Relaxed structures from a DFT study of interstitial W in MoSe2 (P63/mmc)

They can include metastable forms and reference structures, such as a clean host or a free molecule. Learned potentials proposed many of the starting structures, and made any amorphous part.

A periodic cell (Mo18Se36W, charge +2, net moment 2 μB), relaxed in DD-RSH-CAM:
55
Lattice="9.916 0 0 4.958 8.5875 0 0 0 13.0926" pbc="T T T"
Se 1.623 0.92 1.738
Se 4.952 0.955 1.67
Se 8.286 0.97 1.72
Se 3.297 3.824 1.664
Se 6.614 3.827 1.661
Se 9.917 3.819 1.686
Se 4.995 6.715 1.729
Se 8.262 6.685 1.693
Se 11.572 6.687 1.687
Mo 3.307 1.919 3.295
Mo 6.587 1.919 3.297
Mo 4.948 4.754 3.295
Mo 8.262 4.771 3.321
Mo 11.566 4.771 3.316
Mo 9.913 7.635 3.321
Mo 13.206 7.629 3.345
Mo 9.906 1.94 3.366
Mo 6.642 7.606 3.392
Se 4.955 0.974 4.945
Se 3.313 3.815 4.945
Se 6.596 3.815 4.944
Se 1.672 0.974 4.977
Se 8.236 0.97 4.966
Se 9.919 3.843 4.976
Se 4.948 6.655 4.974
Se 8.298 6.664 4.989
Se 11.563 6.68 4.967
Se 3.31 1.908 8.12
Se 6.575 1.924 8.097
Se 9.925 1.933 8.112
Se 4.955 4.744 8.11
Se 8.278 4.772 8.142
Se 11.56 4.772 8.141
Se 6.637 7.618 8.12
Se 9.919 7.614 8.141
Se 13.202 7.614 8.109
Mo 1.667 0.959 9.741
Mo 8.232 0.981 9.694
Mo 4.967 6.648 9.72
Mo 4.961 0.952 9.766
Mo 3.308 3.817 9.77
Mo 6.611 3.817 9.765
Mo 9.925 3.834 9.791
Mo 8.287 6.668 9.789
Mo 11.566 6.669 9.791
Se 13.25 7.667 11.348
Se 3.301 1.9 11.399
Se 6.611 1.903 11.393
Se 9.878 1.873 11.357
Se 4.957 4.768 11.4
Se 8.259 4.76 11.425
Se 11.577 4.764 11.422
Se 6.587 7.617 11.367
Se 9.922 7.633 11.417
W -0.001 0 13.089

A periodic cell (Mo18Se36W, charge +1, net moment 1 μB), relaxed in DD-RSH-CAM:
55
Lattice="9.916 0 0 4.958 8.5875 0 0 0 13.0926" pbc="T T T"
Se 1.608 0.929 1.741
Se 8.301 0.948 1.731
Se 4.955 0.954 1.664
Se 3.299 3.821 1.662
Se 6.616 3.825 1.657
Se 9.915 3.813 1.683
Se 4.971 6.724 1.734
Se 8.256 6.688 1.686
Se 11.58 6.691 1.685
Mo 3.317 1.917 3.3
Mo 6.592 1.916 3.297
Mo 4.952 4.756 3.296
Mo 8.267 4.775 3.315
Mo 11.563 4.776 3.313
Mo 9.915 7.633 3.315
Mo 9.91 1.952 3.387
Mo 6.643 7.611 3.393
Mo 13.191 7.619 3.377
Se 4.96 0.968 4.941
Se 3.313 3.817 4.939
Se 6.601 3.814 4.936
Se 1.677 0.973 4.981
Se 8.238 0.972 4.977
Se 9.918 3.855 4.979
Se 4.955 6.653 4.979
Se 8.297 6.665 4.983
Se 11.547 6.671 4.976
Se 3.327 1.917 8.11
Se 6.577 1.923 8.103
Se 9.919 1.935 8.107
Se 4.955 4.732 8.108
Se 8.273 4.773 8.15
Se 11.56 4.77 8.147
Se 6.636 7.616 8.109
Se 9.913 7.62 8.145
Se 13.196 7.615 8.105
Mo 1.682 0.968 9.709
Mo 8.23 0.977 9.693
Mo 4.963 6.635 9.699
Mo 4.958 0.955 9.771
Mo 3.311 3.812 9.773
Mo 6.606 3.812 9.771
Mo 9.921 3.832 9.791
Mo 8.281 6.671 9.789
Mo 11.556 6.67 9.786
Se 13.266 7.658 11.344
Se 3.293 1.896 11.401
Se 6.617 1.9 11.4
Se 9.903 1.863 11.352
Se 4.958 4.775 11.404
Se 8.258 4.763 11.429
Se 11.575 4.766 11.424
Se 6.573 7.639 11.355
Se 9.919 7.634 11.422
W -0.001 0 13.089

A periodic cell (Mo18Se36W), relaxed in DD-RSH-CAM with forces of up to 0.25 eV/Å left:
55
Lattice="9.916 0 0 4.958 8.5875 0 0 0 13.0926" pbc="T T T"
Se 1.662 0.948 1.549
Se 8.25 0.939 1.561
Se 4.966 0.951 1.581
Se 3.316 3.808 1.582
Se 6.624 3.816 1.594
Se 9.922 3.829 1.575
Se 4.948 6.658 1.565
Se 8.284 6.665 1.577
Se 11.584 6.676 1.597
Mo 3.304 1.894 3.209
Mo 6.616 1.898 3.215
Mo 9.89 1.909 3.169
Mo 4.959 4.76 3.219
Mo 8.276 4.766 3.223
Mo 11.575 4.758 3.22
Mo 6.607 7.593 3.173
Mo 9.919 7.625 3.22
Mo 13.231 7.627 3.22
Se 1.592 0.912 4.735
Se 4.97 0.95 4.848
Se 8.277 0.956 4.849
Se 3.314 3.809 4.851
Se 6.625 3.814 4.856
Se 9.928 3.8 4.85
Se 4.973 6.672 4.851
Se 8.264 6.681 4.852
Se 11.583 6.676 4.857
Se 2.696 1.506 7.312
Se 6.613 1.885 8.232
Se 4.977 4.709 8.231
Se 8.309 4.745 8.243
Se 9.815 1.883 8.263
Se 11.572 4.756 8.306
Se 6.585 7.481 8.263
Se 9.96 7.547 8.3
Se 13.147 7.538 8.343
W 4.164 2.341 8.877
Mo 1.672 0.914 9.742
Mo 8.261 0.906 9.947
Mo 6.694 3.823 9.9
Mo 9.933 3.788 9.914
Mo 4.963 6.624 9.946
Mo 8.293 6.63 9.912
Mo 11.485 6.57 10.025
Mo 5.297 0.603 10.132
Mo 3.232 4.198 10.139
Se 3.427 1.917 11.255
Se 9.996 1.825 11.479
Se 6.626 7.665 11.481
Se 6.755 1.929 11.638
Se 8.275 4.728 11.566
Se 5.097 4.818 11.647
Se 13.222 7.579 11.585
Se 11.409 4.733 11.757
Se 9.856 7.423 11.757

A periodic cell (Mo18Se36W, charge -1, net moment 3 μB), relaxed in DD-RSH-CAM:
55
Lattice="9.916 0 0 4.958 8.5875 0 0 0 13.0926" pbc="T T T"
W 3.17 1.905 0.531
Se 1.394 0.789 1.624
Se 5.075 0.926 1.621
Se 6.625 3.829 1.726
Se 9.921 3.812 1.723
Se 3.355 3.991 1.652
Se 8.265 6.674 1.723
Se 11.571 6.682 1.734
Se 8.239 0.97 1.758
Se 4.968 6.649 1.757
Mo 3.33 1.911 3.311
Mo 9.879 1.927 3.392
Mo 6.611 1.959 3.401
Mo 5.018 4.763 3.419
Mo 8.277 4.768 3.365
Mo 11.546 4.769 3.372
Mo 6.615 7.578 3.398
Mo 9.9 7.616 3.368
Mo 13.216 7.62 3.368
Se 8.256 0.946 5.019
Se 1.696 0.974 4.957
Se 4.941 0.961 4.974
Se 3.31 3.789 4.976
Se 6.656 3.83 5.043
Se 9.925 3.823 5.013
Se 4.956 6.682 5.035
Se 8.287 6.673 5.013
Se 11.564 6.679 4.997
Se 3.309 1.908 8.082
Se 6.641 1.924 8.078
Se 9.896 1.919 8.084
Se 4.98 4.784 8.082
Se 8.268 4.775 8.125
Se 11.548 4.78 8.085
Se 6.606 7.612 8.082
Se 9.92 7.602 8.078
Se 13.22 7.632 8.117
Mo 1.618 0.934 9.689
Mo 5.015 0.925 9.682
Mo 8.269 0.97 9.741
Mo 6.609 3.818 9.745
Mo 9.931 3.813 9.747
Mo 3.314 3.868 9.692
Mo 4.972 6.677 9.741
Mo 8.266 6.701 9.745
Mo 11.56 6.673 9.737
Se 3.333 1.892 11.23
Se 6.599 1.898 11.371
Se 9.933 1.897 11.378
Se 4.944 4.765 11.376
Se 8.264 4.776 11.382
Se 11.583 4.765 11.378
Se 9.923 7.645 11.375
Se 13.217 7.632 11.375
Se 6.607 7.656 11.378

A periodic cell (Mo18Se36W, charge -2, net moment 2 μB), relaxed in DD-RSH-CAM with forces of up to 0.20 eV/Å left:
55
Lattice="9.916 0 0 4.958 8.5875 0 0 0 13.0926" pbc="T T T"
Se 1.658 0.946 1.542
Se 4.967 0.949 1.573
Se 8.252 0.936 1.554
Se 3.315 3.809 1.579
Se 6.626 3.816 1.594
Se 9.921 3.832 1.571
Se 4.949 6.658 1.558
Se 8.284 6.662 1.576
Se 11.582 6.674 1.593
Mo 3.304 1.893 3.206
Mo 6.616 1.895 3.212
Mo 9.889 1.91 3.168
Mo 4.958 4.762 3.217
Mo 8.278 4.766 3.228
Mo 11.576 4.757 3.223
Mo 6.606 7.593 3.172
Mo 9.919 7.629 3.221
Mo 13.233 7.626 3.219
Se 1.591 0.914 4.735
Se 4.969 0.954 4.849
Se 8.277 0.954 4.852
Se 3.316 3.804 4.856
Se 6.622 3.811 4.859
Se 9.929 3.798 4.856
Se 4.971 6.672 4.854
Se 8.263 6.684 4.858
Se 11.581 6.677 4.86
Se 2.716 1.505 7.283
Se 6.621 1.885 8.226
Se 4.989 4.715 8.232
Se 9.822 1.878 8.283
Se 8.305 4.743 8.257
Se 11.551 4.762 8.302
Se 6.584 7.488 8.283
Se 9.952 7.53 8.296
Se 13.152 7.538 8.353
W 4.177 2.359 8.844
Mo 1.75 0.958 9.726
Mo 6.688 3.809 9.905
Mo 9.927 3.803 9.923
Mo 8.307 6.621 9.921
Mo 8.232 0.907 9.951
Mo 4.953 6.601 9.954
Mo 11.472 6.566 10.033
Mo 5.27 0.606 10.109
Mo 3.214 4.185 10.122
Se 3.448 1.933 11.311
Se 10.011 1.817 11.463
Se 6.631 7.684 11.468
Se 6.733 1.92 11.646
Se 8.269 4.724 11.569
Se 5.086 4.797 11.65
Se 13.222 7.58 11.584
Se 11.404 4.73 11.756
Se 9.853 7.431 11.753

A periodic cell (Mo18Se36W, charge -2), relaxed in DD-RSH-CAM with forces of up to 0.25 eV/Å left:
55
Lattice="9.916 0 0 4.958 8.5875 0 0 0 13.0926" pbc="T T T"
Se 1.659 0.946 1.51
Se 4.975 0.948 1.545
Se 8.25 0.933 1.524
Se 3.317 3.814 1.548
Se 9.92 3.837 1.544
Se 4.944 6.657 1.531
Se 6.629 3.818 1.569
Se 8.288 6.662 1.55
Se 11.585 6.675 1.573
Mo 9.883 1.913 3.134
Mo 6.605 7.586 3.139
Mo 3.311 1.897 3.167
Mo 6.623 1.895 3.183
Mo 4.958 4.765 3.189
Mo 8.281 4.77 3.203
Mo 11.579 4.757 3.195
Mo 9.919 7.629 3.195
Mo 13.236 7.629 3.196
Se 1.585 0.91 4.684
Se 4.971 0.957 4.814
Se 8.28 0.957 4.827
Se 3.319 3.805 4.822
Se 6.624 3.813 4.833
Se 9.929 3.796 4.829
Se 4.974 6.672 4.829
Se 8.26 6.685 4.833
Se 11.583 6.677 4.835
Se 2.835 1.586 7.083
Se 6.624 1.869 8.288
Se 9.916 1.853 8.305
Se 4.976 4.726 8.289
Se 8.315 4.747 8.312
Se 11.55 4.74 8.324
Se 9.932 7.54 8.316
Se 6.614 7.58 8.306
Se 13.146 7.537 8.389
W 4.104 2.311 8.805
Mo 1.723 0.942 9.908
Mo 6.667 3.803 9.92
Mo 8.269 0.918 9.973
Mo 9.957 3.757 9.963
Mo 4.98 6.628 9.97
Mo 11.448 6.552 10.044
Mo 8.286 6.666 9.963
Mo 5.207 0.618 10.126
Mo 3.203 4.123 10.134
Se 3.445 1.932 11.45
Se 9.98 1.817 11.565
Se 6.71 1.912 11.639
Se 8.27 4.723 11.572
Se 5.068 4.788 11.646
Se 13.202 7.567 11.584
Se 6.614 7.657 11.563
Se 11.405 4.731 11.775
Se 9.856 7.425 11.779

A periodic cell (Mo18Se36W, charge -3, net moment 1 μB), relaxed in DD-RSH-CAM:
55
Lattice="9.916 0 0 4.958 8.5875 0 0 0 13.0926" pbc="T T T"
W 3.268 1.854 0.51
Se 1.419 0.853 1.601
Se 5.117 0.93 1.641
Se 6.618 3.82 1.726
Se 9.921 3.815 1.729
Se 3.339 3.91 1.653
Se 8.264 6.684 1.724
Se 11.577 6.671 1.733
Se 8.245 0.981 1.771
Se 4.957 6.648 1.751
Mo 3.311 1.895 3.346
Mo 9.885 1.933 3.407
Mo 6.62 1.966 3.425
Mo 5.008 4.751 3.411
Mo 8.266 4.771 3.366
Mo 11.543 4.768 3.386
Mo 6.601 7.605 3.383
Mo 9.915 7.614 3.374
Mo 13.212 7.621 3.364
Se 8.261 0.941 5.032
Se 1.677 0.967 4.979
Se 4.939 0.957 4.989
Se 3.304 3.791 4.983
Se 9.91 3.831 5.021
Se 4.955 6.684 5.019
Se 8.268 6.685 4.998
Se 11.569 6.683 5.005
Se 6.647 3.845 5.052
Se 3.311 1.913 8.086
Se 6.644 1.936 8.078
Se 9.885 1.928 8.072
Se 4.997 4.783 8.085
Se 8.271 4.776 8.118
Se 11.532 4.787 8.079
Se 6.607 7.598 8.069
Se 9.916 7.59 8.074
Se 13.218 7.632 8.117
Mo 1.594 0.919 9.662
Mo 5.029 0.908 9.668
Mo 8.269 0.969 9.737
Mo 6.63 3.827 9.746
Mo 9.923 3.815 9.746
Mo 3.3 3.9 9.675
Mo 4.972 6.682 9.737
Mo 8.262 6.691 9.744
Mo 11.558 6.674 9.735
Se 3.301 1.894 11.254
Se 6.589 1.9 11.366
Se 9.944 1.891 11.372
Se 4.943 4.761 11.366
Se 8.271 4.778 11.387
Se 11.585 4.762 11.377
Se 13.218 7.634 11.373
Se 6.61 7.668 11.373
Se 9.915 7.654 11.373

A periodic cell (Mo18Se36W, charge +4), relaxed in DD-RSH-CAM:
55
Lattice="9.916 0 0 4.958 8.5875 0 0 0 13.0926" pbc="T T T"
W 14.753 8.553 0.131
Se 1.699 0.847 1.648
Se 4.932 0.922 1.625
Se 8.166 1.029 1.582
Se 3.292 3.784 1.605
Se 6.606 3.807 1.603
Se 9.917 3.805 1.612
Se 5.083 6.615 1.648
Se 8.289 6.635 1.641
Se 11.544 6.638 1.61
Mo 3.297 1.89 3.248
Mo 6.569 1.901 3.244
Mo 9.91 1.877 3.219
Mo 4.94 4.708 3.242
Mo 11.57 4.732 3.248
Mo 13.233 7.611 3.171
Mo 8.259 4.725 3.268
Mo 6.665 7.564 3.33
Mo 9.916 7.602 3.269
Se 8.258 0.92 4.849
Se 1.646 0.935 4.905
Se 4.949 0.941 4.904
Se 3.3 3.789 4.902
Se 6.589 3.785 4.907
Se 9.924 3.758 4.885
Se 4.934 6.643 4.884
Se 8.311 6.62 4.944
Se 11.619 6.669 4.87
Se 6.583 1.926 8.138
Se 3.295 1.897 8.172
Se 9.937 1.925 8.179
Se 4.964 4.775 8.172
Se 8.297 4.781 8.199
Se 11.558 4.763 8.184
Se 6.628 7.619 8.204
Se 9.917 7.595 8.191
Se 13.218 7.609 8.179
Mo 1.668 0.956 9.825
Mo 4.964 0.95 9.802
Mo 8.236 0.983 9.755
Mo 3.309 3.819 9.813
Mo 6.625 3.825 9.811
Mo 4.969 6.657 9.825
Mo 11.573 6.653 9.84
Mo 9.936 3.824 9.855
Mo 8.279 6.673 9.857
Se 3.319 1.905 11.446
Se 6.601 1.911 11.432
Se 13.214 7.702 11.423
Se 9.863 1.854 11.453
Se 4.963 4.75 11.455
Se 8.264 4.758 11.48
Se 11.591 4.757 11.475
Se 6.583 7.642 11.503
Se 9.933 7.636 11.457

A periodic cell (Mo18Se36W, charge +4, net moment 2 μB), relaxed in DD-RSH-CAM with forces of up to 0.15 eV/Å left:
55
Lattice="9.916 0 0 4.958 8.5875 0 0 0 13.0926" pbc="T T T"
Se 1.648 0.926 1.735
Se 4.96 0.917 1.693
Se 8.274 0.917 1.74
Se 3.305 3.785 1.692
Se 6.618 3.785 1.68
Se 9.918 3.79 1.709
Se 8.271 6.642 1.707
Se 11.565 6.644 1.712
Se 4.949 6.656 1.727
Mo 3.322 1.882 3.326
Mo 6.591 1.885 3.324
Mo 4.96 4.715 3.321
Mo 8.253 4.73 3.343
Mo 11.569 4.732 3.347
Mo 9.912 7.601 3.346
Mo 9.912 1.897 3.375
Mo 6.62 7.586 3.361
Mo 13.196 7.584 3.376
Se 1.673 0.931 4.972
Se 4.963 0.937 4.968
Se 8.248 0.934 4.978
Se 3.322 3.781 4.966
Se 6.6 3.778 4.966
Se 9.917 3.8 4.986
Se 4.961 6.628 4.974
Se 8.269 6.642 4.98
Se 11.558 6.641 4.99
Se 3.319 1.913 8.091
Se 6.602 1.909 8.098
Se 9.912 1.927 8.105
Se 4.956 4.75 8.093
Se 8.273 4.772 8.116
Se 11.548 4.771 8.116
Se 6.631 7.617 8.1
Se 9.909 7.613 8.113
Se 13.197 7.619 8.107
Mo 4.963 0.949 9.734
Mo 1.675 0.967 9.703
Mo 8.253 0.968 9.714
Mo 3.303 3.821 9.733
Mo 6.619 3.82 9.737
Mo 4.965 6.656 9.701
Mo 9.913 3.838 9.761
Mo 8.282 6.665 9.757
Mo 11.548 6.668 9.756
Se 6.602 7.638 11.337
Se 13.232 7.625 11.332
Se 3.308 1.909 11.366
Se 6.604 1.908 11.372
Se 9.928 1.89 11.351
Se 4.956 4.763 11.368
Se 8.252 4.763 11.403
Se 11.568 4.766 11.391
Se 9.912 7.634 11.39
W 4.956 8.562 13.076

A periodic cell (Mo18Se36W, charge -4), relaxed in DD-RSH-CAM:
55
Lattice="9.916 0 0 4.958 8.5875 0 0 0 13.0926" pbc="T T T"
W 3.278 1.889 0.493
Se 1.5 0.874 1.599
Se 5.079 0.909 1.625
Se 3.325 3.936 1.626
Se 6.614 3.817 1.717
Se 9.932 3.811 1.725
Se 8.267 6.694 1.73
Se 8.261 0.99 1.772
Se 4.981 6.663 1.766
Se 11.559 6.67 1.761
Mo 3.298 1.9 3.34
Mo 6.608 1.961 3.411
Mo 9.895 1.951 3.421
Mo 5 4.746 3.405
Mo 8.265 4.768 3.367
Mo 11.532 4.761 3.409
Mo 6.632 7.592 3.419
Mo 9.892 7.596 3.411
Mo 13.213 7.623 3.361
Se 8.25 0.937 5.02
Se 1.676 0.968 4.986
Se 4.929 0.963 4.984
Se 3.304 3.786 4.984
Se 6.637 3.834 5.042
Se 9.899 3.83 5.034
Se 4.941 6.677 5.019
Se 8.266 6.66 5.031
Se 11.586 6.686 5.019
Se 3.307 1.91 8.067
Se 6.644 1.934 8.07
Se 9.881 1.924 8.066
Se 5.002 4.781 8.077
Se 8.274 4.775 8.127
Se 11.53 4.785 8.072
Se 6.602 7.599 8.062
Se 9.919 7.591 8.066
Se 13.218 7.633 8.114
Mo 1.6 0.925 9.653
Mo 5.017 0.915 9.654
Mo 8.264 0.974 9.735
Mo 6.623 3.816 9.745
Mo 9.936 3.801 9.746
Mo 3.304 3.886 9.657
Mo 4.975 6.677 9.733
Mo 8.261 6.71 9.74
Mo 11.554 6.671 9.727
Se 3.303 1.903 11.272
Se 6.575 1.895 11.371
Se 9.951 1.882 11.38
Se 4.936 4.751 11.365
Se 8.274 4.781 11.378
Se 11.599 4.754 11.374
Se 13.218 7.633 11.373
Se 6.606 7.678 11.375
Se 9.918 7.665 11.37

A periodic cell (Mo18Se36W, charge +6), relaxed in DD-RSH-CAM:
55
Lattice="9.916 0 0 4.958 8.5875 0 0 0 13.0926" pbc="T T T"
W 9.901 0.001 0.345
Se 1.799 1.04 1.528
Se 8.098 1.057 1.521
Se 9.924 3.867 1.547
Se 4.962 6.487 1.509
Se 8.306 6.669 1.546
Se 4.954 0.968 1.589
Se 3.311 3.815 1.585
Se 6.615 3.824 1.562
Se 11.533 6.664 1.552
Mo 9.909 1.911 3.106
Mo 6.61 7.627 3.106
Mo 13.225 7.636 3.104
Mo 3.333 1.927 3.224
Mo 6.57 1.94 3.219
Mo 4.964 4.72 3.22
Mo 8.254 4.769 3.201
Mo 11.569 4.772 3.21
Mo 9.913 7.638 3.209
Se 1.614 0.938 4.793
Se 8.297 0.946 4.793
Se 9.912 3.787 4.819
Se 4.965 6.716 4.791
Se 8.23 6.698 4.823
Se 11.608 6.707 4.823
Se 4.962 0.959 4.887
Se 3.308 3.829 4.89
Se 6.619 3.824 4.894
Se 3.299 1.901 8.222
Se 6.609 1.907 8.221
Se 4.959 4.765 8.225
Se 9.917 1.921 8.252
Se 8.289 4.78 8.253
Se 11.536 4.779 8.255
Se 6.622 7.619 8.257
Se 9.911 7.588 8.253
Se 13.215 7.62 8.262
Mo 4.963 0.945 9.863
Mo 1.665 0.96 9.874
Mo 8.252 0.972 9.87
Mo 3.301 3.824 9.869
Mo 6.629 3.827 9.878
Mo 9.914 3.822 9.923
Mo 4.968 6.654 9.879
Mo 8.267 6.67 9.922
Mo 11.571 6.677 9.92
Se 3.311 1.906 11.49
Se 6.595 1.906 11.495
Se 4.952 4.751 11.501
Se 8.248 4.759 11.543
Se 11.578 4.763 11.518
Se 9.917 7.639 11.513
Se 9.911 1.835 11.555
Se 6.55 7.664 11.561
Se 13.287 7.675 11.552

A periodic cell (Mo18Se36W, charge +6, net moment 2 μB), relaxed in DD-RSH-CAM with forces of up to 0.15 eV/Å left:
55
Lattice="9.916 0 0 4.958 8.5875 0 0 0 13.0926" pbc="T T T"
W 9.919 0.011 0.01
Se 4.958 0.957 1.724
Se 3.301 3.82 1.726
Se 6.615 3.82 1.712
Se 8.292 0.939 1.771
Se 1.635 0.955 1.767
Se 9.918 3.841 1.751
Se 4.949 6.707 1.755
Se 8.282 6.678 1.754
Se 11.556 6.679 1.765
Mo 3.313 1.91 3.361
Mo 6.597 1.913 3.357
Mo 9.91 1.946 3.407
Mo 4.956 4.762 3.356
Mo 8.24 4.757 3.386
Mo 11.583 4.762 3.396
Mo 6.633 7.611 3.397
Mo 13.189 7.609 3.419
Mo 9.911 7.662 3.399
Se 1.667 0.965 5.002
Se 4.963 0.99 5.011
Se 8.251 0.97 5.009
Se 3.334 3.81 5.004
Se 6.591 3.808 4.997
Se 9.915 3.838 5.028
Se 4.964 6.662 5.011
Se 8.274 6.678 5.022
Se 11.558 6.68 5.033
Se 3.309 1.903 8.055
Se 6.603 1.905 8.065
Se 9.91 1.927 8.079
Se 4.957 4.757 8.059
Se 8.277 4.775 8.09
Se 11.543 4.774 8.092
Se 6.62 7.615 8.084
Se 9.909 7.6 8.085
Se 13.206 7.618 8.085
Mo 4.961 0.945 9.685
Mo 1.669 0.967 9.669
Mo 8.254 0.967 9.678
Mo 3.309 3.817 9.686
Mo 6.618 3.826 9.694
Mo 9.914 3.836 9.731
Mo 4.965 6.654 9.676
Mo 8.281 6.663 9.727
Mo 11.555 6.673 9.725
Se 3.314 1.906 11.32
Se 6.597 1.907 11.323
Se 9.923 1.886 11.328
Se 4.954 4.752 11.332
Se 11.58 4.763 11.348
Se 6.588 7.647 11.324
Se 13.249 7.642 11.326
Se 8.247 4.761 11.37
Se 9.915 7.636 11.351

A periodic cell (Mo18Se36W, charge +4, net moment 4 μB), relaxed in DD-RSH-CAM:
55
Lattice="9.916 0 0 4.958 8.5875 0 0 0 13.0926" pbc="T T T"
Se 1.643 0.95 1.74
Se 4.958 0.953 1.694
Se 8.273 0.952 1.732
Se 3.301 3.823 1.691
Se 6.62 3.825 1.68
Se 9.918 3.829 1.711
Se 4.959 6.695 1.736
Se 8.272 6.68 1.714
Se 11.564 6.681 1.716
Mo 3.32 1.921 3.324
Mo 6.59 1.923 3.322
Mo 4.957 4.748 3.322
Mo 8.255 4.768 3.346
Mo 11.569 4.769 3.349
Mo 9.91 1.93 3.371
Mo 6.624 7.62 3.374
Mo 9.913 7.638 3.351
Mo 13.2 7.624 3.374
Se 1.672 0.971 4.975
Se 4.962 0.979 4.969
Se 8.246 0.973 4.976
Se 3.321 3.817 4.968
Se 6.599 3.814 4.967
Se 9.917 3.834 4.987
Se 4.958 6.661 4.978
Se 8.275 6.677 4.989
Se 11.562 6.68 4.991
Se 3.312 1.908 8.095
Se 6.598 1.91 8.097
Se 9.915 1.926 8.108
Se 4.957 4.754 8.1
Se 8.274 4.773 8.119
Se 11.552 4.771 8.118
Se 6.628 7.615 8.11
Se 9.912 7.609 8.117
Se 13.202 7.616 8.111
Mo 4.961 0.949 9.735
Mo 1.674 0.964 9.712
Mo 8.249 0.968 9.712
Mo 3.304 3.818 9.737
Mo 6.618 3.819 9.74
Mo 4.964 6.657 9.715
Mo 9.916 3.839 9.764
Mo 8.284 6.664 9.764
Mo 11.554 6.666 9.761
Se 13.23 7.638 11.347
Se 3.309 1.907 11.37
Se 6.602 1.907 11.372
Se 9.915 1.893 11.35
Se 4.955 4.758 11.375
Se 8.253 4.762 11.406
Se 11.572 4.764 11.395
Se 6.601 7.636 11.354
Se 9.916 7.634 11.392
W 0 -0.001 13.089

A periodic cell (Mo18Se36W, charge +6, net moment 2 μB), relaxed in DD-RSH-CAM:
55
Lattice="9.916 0 0 4.958 8.5875 0 0 0 13.0926" pbc="T T T"
W 3.317 1.921 0.455
Se 1.583 0.912 1.798
Se 5.038 0.902 1.808
Se 8.263 0.958 1.792
Se 6.629 3.826 1.77
Se 9.898 3.826 1.763
Se 3.3 3.912 1.815
Se 4.964 6.675 1.789
Se 8.264 6.659 1.763
Se 11.559 6.675 1.772
Mo 3.299 1.901 3.445
Mo 6.619 1.941 3.425
Mo 9.905 1.94 3.423
Mo 4.994 4.761 3.425
Mo 8.26 4.766 3.413
Mo 11.516 4.766 3.426
Mo 6.633 7.603 3.425
Mo 9.886 7.591 3.427
Mo 13.209 7.622 3.423
Se 4.963 0.951 5.05
Se 3.303 3.822 5.048
Se 1.654 0.955 5.054
Se 8.266 0.959 5.052
Se 6.626 3.825 5.074
Se 9.905 3.822 5.076
Se 4.965 6.677 5.054
Se 8.263 6.666 5.078
Se 11.559 6.674 5.059
Se 6.63 1.912 8.034
Se 9.89 1.91 8.037
Se 4.97 4.787 8.035
Se 11.552 4.79 8.037
Se 6.598 7.611 8.036
Se 9.923 7.611 8.037
Se 3.304 1.907 8.053
Se 8.262 4.772 8.077
Se 13.215 7.63 8.063
Mo 1.602 0.926 9.625
Mo 5.023 0.928 9.625
Mo 3.312 3.886 9.623
Mo 8.267 0.959 9.673
Mo 6.601 3.814 9.672
Mo 9.939 3.814 9.671
Mo 4.964 6.682 9.675
Mo 8.269 6.702 9.67
Mo 11.571 6.681 9.681
Se 3.307 1.907 11.113
Se 6.616 1.901 11.312
Se 9.915 1.899 11.307
Se 4.954 4.773 11.314
Se 8.267 4.771 11.304
Se 11.574 4.77 11.322
Se 6.604 7.633 11.31
Se 9.922 7.631 11.32
Se 13.221 7.63 11.321

A periodic cell (Mo18Se36W, charge +2, net moment 4 μB), relaxed in DD-RSH-CAM:
{"group": "P-1", "cell": {"a": 9.916, "b": 9.916, "c": 13.093, "alpha": 90.0, "beta": 90.0, "gamma": 120.0}, "sites": [["Mo", "2i", 0.1109, 0.8871, 0.7443], ["Mo", "2i", 0.1109, 0.5558, 0.7455], ["Mo", "2i", 0.1119, 0.2248, 0.7443], ["Mo", "2i", 0.2233, 0.7763, 0.254], ["Mo", "2i", 0.2238, 0.447, 0.2561], ["Mo", "2i", 0.2239, 0.1124, 0.2557], ["Mo", "2i", 0.4446, 0.5558, 0.7457], ["Mo", "2i", 0.4449, 0.8902, 0.7462], ["Mo", "2i", 0.447, 0.224, 0.7467], ["Se", "2i", 0.112, 0.5552, 0.1296], ["Se", "2i", 0.112, 0.557, 0.3802], ["Se", "2i", 0.1123, 0.8886, 0.3794], ["Se", "2i", 0.1123, 0.2239, 0.3803], ["Se", "2i", 0.1126, 0.8895, 0.1312], ["Se", "2i", 0.1138, 0.2264, 0.1308], ["Se", "2i", 0.2213, 0.1102, 0.8683], ["Se", "2i", 0.2218, 0.777, 0.8707], ["Se", "2i", 0.2222, 0.4453, 0.8705], ["Se", "2i", 0.2224, 0.4453, 0.62], ["Se", "2i", 0.2228, 0.7775, 0.6203], ["Se", "2i", 0.2233, 0.1116, 0.621], ["Se", "2i", 0.4438, 0.5548, 0.1291], ["Se", "2i", 0.4443, 0.8877, 0.3791], ["Se", "2i", 0.4446, 0.8891, 0.128], ["Se", "2i", 0.4453, 0.2228, 0.1292], ["Se", "2i", 0.4458, 0.2226, 0.3795], ["Se", "2i", 0.4458, 0.5571, 0.3799], ["W", "1a", 0, 0, 0]]}
